| Compound | Space group | System | observed | Method | Remark | Result |
|---|---|---|---|---|---|---|
| t-PtBi2 | - | - | PtBi2 (Pa-3): volume 25.09 Å³/atom (diffraction) | DFT (PBE) | - | volume 27.5 Å3/atom |
| Nb3MoRu4 | Pmmm | at 10 gigapascals | - | DFT (PBEsol) | - | volume 14.7 Å3/atom |
| K2ReCl3Br3 | R3m | - | - | DFT (PBE) | doubtful | electron effective mass 1.57 m_e |
| Heusler FeCo2In | - | at 9 gigapascals | - | DFT (PBE) | - | net magnetic moment μ 1.27 μB per atom |
| ordered GaP0.5As0.5 | Cmm2 | - | - | DFT (PBEsol) | - | direction-averaged hole mass mh (harmonic mean) 0.146 m_e |
| Ga4PAs2Sb | Pmm2 | - | - | DFT-LDA | - | lowest Γ-point phonon frequency excluding acoustic modes (imaginary reported as negative) 51.44 1/cm |
| NaBiH6 | R-3 | - | - | DFT (PBEsol) | - | calculated E_gap 0.00 eV |
| Fe3MnPt3Ni5 | Pmmm | - | - | revPBE | doubtful: it includes the strain energy of another functional's geometry | formation energy per atom -0.14 eV atom⁻¹ |
| ordered Mg0.75Zn0.25O | Pmmm | - | - | rigid-ion Morse (force field) | - | volume 9.4 Å3/atom |
| ordered Cd0.5Zn0.5S | P-4m2 | - | - | DFT (PBE) | - | volume 23.0 Å3/atom |
| beta-Ge3N4 | - | starting from the P63 structure | - | DFT (PBEsol) | - | energy relative to the P63/m phase 0.00 meV/atom |
| Pb2NbSnO6 | P4/mmm | - | - | DFT (PBEsol) | - | formation energy per atom -1.77 eV atom⁻¹ |
| Cd4Te3Se | P-43m | -3% biaxial strain in the (111) plane | - | DFT-LDA | - | volume 30.5 Å3/atom |
| zinc-blende ZnSe | F-43m | biaxially strained by +1% in the (111) plane | unstrained ZnSe (F-43m): volume 22.76 Å³/atom (diffraction) | PBEsol+D3(BJ) | - | volume 22.0 Å3/atom |
| Cu6In3Al2GaO12 | P-31m | biaxially strained by +2% in the (0001) plane | - | DFT (PBE) | doubtful | mean in-plane stress (negative in compression) 3.975 GPa |
| BaSr2Co3O6 | C2 | - | - | DFT-LDA | - | calculated E_gap 0.00 eV |
| In2TeS | R-3m | - | - | DFT-LDA | - | N(E) within ~0.2 eV of EF 0.467 states/eV per atom; average Fermi velocity 7.616 10⁵ m/s |
| HfFe6Ga6 | Immm | - | - | DFT (PBE) | - | net magnetic moment μ 0.78 μB per atom |
| Co4TiZrSi4 | C2/m | - | - | DFT (PBEsol) | - | volume 12.9 Å3/atom |
| double perovskite LiSr2ReO6 | Fm-3m | +3% uniaxial strain parallel to [111] | - | r²SCAN+SOC | - | electron effective mass 1.04 m_e |
| Hf3ZrO8 | P-42m | - | - | PBE0 | - | calculated minimum direct energy gap 6.973 eV |
| KLaTi2O6 | P4/mmm | same cell size and shape as KLaHf2O6 | - | HSE06 hybrid DFT | - | calculated minimum direct energy gap 3.207 eV |
| Hf3NbO8 | P2/m | - | - | PET-OMat-S (machine-learned potential) | - | lowest Γ-point phonon frequency excluding acoustic modes (imaginary reported as negative) 70.81 1/cm |
| CdSb | P4/mmm | - | - | DFT-LDA | - | N(E) within ~0.2 eV of EF 0.464 states/eV per atom |